First-principles data

According to DFT-HSE06, BaAg2GeSSe3 (space group P1, #1) (+1% uniaxial strain parallel to [100]) has an atomic volume of 26.6 A^3/atom.
According to DFT (LDA), phi-AgIn2 has an atomic volume of 21.0 A^3/atom. In experiments on it, the volume is 22.17 Å³/atom (diffraction).
According to HISS+SOC, BeCu2SnTe4 (beryllium copper tin telluride) (space group I-4, #82) has an atomic volume of 27.0 A^3/atom.
At the DFT-r2SCAN level, NaCuC2 (sodium copper carbide) (space group P4/mmm, #123) shows an atomic volume of 17.0 A^3/atom.
At the DFT-HSE06 level, NiAu2CuSn2 (space group Immm) shows an atomic volume of 17.7 A^3/atom.
According to CHGNet 0.3.0 (machine-learned potential), Cu2HgSiS4 (space group Pc) has an atomic volume of 19.6 A^3/atom.
At the PET-OMat-S (machine-learned potential) level, intermetallic Ti2WIn (space group P4/mmm, #123) (+1% uniaxial strain parallel to [110]) shows an atomic volume of 17.8 A^3/atom.
According to SG4, rock-salt PbTe (space group Fm-3m, #225) (+1.2% uniaxial strain parallel to [111]) has an atomic volume of 33.2 A^3/atom. In experiments on unstrained PbTe (Fm-3m), the volume is 33.60 Å³/atom (diffraction).
According to DFT-r2SCAN, Na2ZnSnSe3S (space group Cm, #8) has an atomic volume of 27.5 A^3/atom.
At the BEEF-vdW level, VGe2 (vanadium germanide) (space group I4/mmm, #139) shows an atomic volume of 14.9 A^3/atom.
According to DFT-r2SCAN, Fe3PdC (iron palladium carbide) (space group Pm-3m, #221) has an atomic volume of 11.6 A^3/atom.
According to DFT-HSE06, Ba3Sr2N2S2 (space group Cm, #8) has an atomic volume of 28.2 A^3/atom.